Computed values

1. Zr4RhCu (Cmmm): r2SCAN a 4.643 Å, b 10.76 Å, lattice parameter c 4.632 Å, ρ 7.622 g/cc, mean nearest-neighbour (NN) spacing 2.846 Å
2. NiCo2Ge2 (P3m1): r2SCAN a 3.868 Å, lattice parameter c 4.848 Å, ρ 8.508 g/cc, mean nearest-neighbour (NN) spacing 2.335 Å
3. BCl (P4₂/nmc): HSE06+D3 a 8.287 Å, lattice parameter c 5.570 Å, ρ 1.607 g/cc, mean nearest-neighbour (NN) spacing 1.698 Å, shortest B–X distance (X in the first shell) 1.682 Å, longest B–X distance (X = first-shell neighbor) 1.714 Å [measured: a = 8.09, c = 5.45 Å (diffraction), density = 1.724 g/cm³ (single crystal, X-ray density, single-crystal X-ray diffraction)]
4. Br₂FLa (P6₃/mmc): HSE06+D3 a 4.206 Å, lattice parameter c 14.32 Å, ρ 4.808 g/cc, mean nearest-neighbour (NN) spacing 2.773 Å, shortest F–X distance (X in the first shell) 2.428 Å, longest F–X distance (X = first-shell neighbor) 2.428 Å
5. LuAl2N3 (Imm2): HSE06 a 3.250 Å, b 9.936 Å, lattice parameter c 4.554 Å, ρ 6.119 g/cc, mean nearest-neighbour (NN) spacing 1.936 Å
6. NiPtZr₄ (P4/mmm): r2SCAN a 3.299 Å, lattice parameter c 10.63 Å, ρ 8.883 g/cc, mean nearest-neighbour (NN) spacing 2.846 Å, average bond length from Ni to its 8 closest atoms 2.814 Å
7. NiAs-type SnCu (P63/mmc): r2SCAN a 4.138 Å, lattice parameter c 5.013 Å, ρ 8.141 g/cc, mean nearest-neighbour (NN) spacing 2.602 Å [measured: a = 4.198, c = 5.096 Å (NiAs type, 298 K)]
8. AgI₆LiPb₂ (R3), external pressure of 2 GPa: r2SCAN a 7.675 Å, lattice parameter c 20.77 Å, ρ 6.070 g/cc, mean nearest-neighbour (NN) spacing 2.988 Å, shortest I–X distance (X in the first shell) 2.900 Å, longest I–X distance (X = first-shell neighbor) 3.206 Å